compound; symmetry; system; theory; volume per atom [Å³/atom]; measured
Ru3Ge2; #187; -; DFT (LDA); 15.1; -
GePb3C3Sn; #156; -; rVV10; 22.2; -
Cd2SSe; #156; +1% isotropic strain within the (0001) plane; PET-OMat-S+D3(BJ) (machine-learned potential); 27.2; -
TaSbS5; #107; -; MACE-MPA-0 (machine-learned potential); 35.5; -
PbSi7C8; #156; -; DFT (LDA); 11.0; -
SnSi3C4; #156; +1% isotropic strain within the (0001) plane; vdW-DF-cx; 12.2; -
ZnSiN2 (zinc silicon nitride); #187; -; DFT (LDA); 11.0; -
InGa3P3Sb; #25; -1.2% axial strain in the [100] direction; GFN1-xTB (tight binding); 24.2; -
Ge2V2O5; #164; -; vdW-DF; 12.9; -
ZrTe2 (zirconium ditelluride); #164; -2% isotropic strain within the (0001) plane; PBE+D3(BJ); 27.2; -
MnFePd3Ni3; #115; +2% isotropic strain within the (001) plane; DFT-PBEsol; 12.7; -
InGaZnO4 (IGZO); #160; -; DFT-PBEsol; 11.7; -
Mg3Cd5; #156; -1.5% axial strain in the [1-100] direction; DFT-PBEsol; 21.0; -
NbO2 (niobium dioxide); #141; -0.5% isotropic strain within the (110) plane; DFT (LDA); 11.3; unstrained NbO2 (I41/a): volume 11.69 Å³/atom (diffraction)
Ge2BiAsTe5; #156; -; rev-vdW-DF2; 29.3; -
Al3N2As; #44; -; DFT-PBEsol; 13.4; -